DFT results

ThCs2Br6 (space group Fm-3m), using the Cs2ThI6 cell parameters | DFT-HSE06 (remark: doubtful) | hole effective mass (harmonic mean over directions): 2.823 m₀
TaCsI6 (space group C2/m) | DFT-r2SCAN | hole effective mass (harmonic mean over directions): 0.712 m₀
PtCrF6 (space group P-1), FM spin arrangement | DFT-PBEsol | mean atomic volume: 12 Å^3/atom
SrBi2S4 (space group R-3m) | B1WC | calculated energy band gap: 1.9 eV
YSr2O3F (space group P4/nmm) | DFT-PBEsol | E_f: -3.2 eV per atom
Ge2SnTiO6 (space group Fm-3m) | DFT-HSE06 | calculated minimum direct band gap: 3.130 eV
Heusler Co2MnGe, biaxial ε_∥ = -1%, (111) plane | DFT-PBEsol | unit-cell edge length a: 5.628 angstrom | calculated density: 9.147 g/cm³ | mean nearest-neighbour (NN) spacing: 2.428 angstrom | distance from cobalt to the closest atom in its first coordination shell: 2.427 angstrom | longest Co–X distance (X = first-shell neighbor): 2.466 angstrom | strain along the (111) plane normal: 0.656 %; vs observed: unstrained Co2MnGe (Fm-3m): a = 5.76 Å (polycrystal, 295 K, X-ray diffraction)
Ag2GeS2Te (space group Cmc21) | DFT-HSE06 | E_f: -0.2 eV per atom
PtAu2Fe4 (space group Cmmm) | MS-B86bl (remark: doubtful: it includes the strain energy of another functional's geometry) | E_f: 0.0 eV per atom
ordered SnZnTe0.5S0.5Se (space group P3m1) | DFT (LDA) (remark: doubtful: it includes the strain energy of another functional's geometry) | E_f: -0.3 eV per atom
CdSbO2F (space group P2_1/m), [010] axis strained uniaxially by +2% | r²SCAN+rVV10 | calculated energy band gap: 2.4 eV
SnNiLuLi (space group F-43m) | DFT-HSE06 | calculated minimum direct band gap: 1.071 eV | hole effective mass (harmonic mean over directions): 0.213 m₀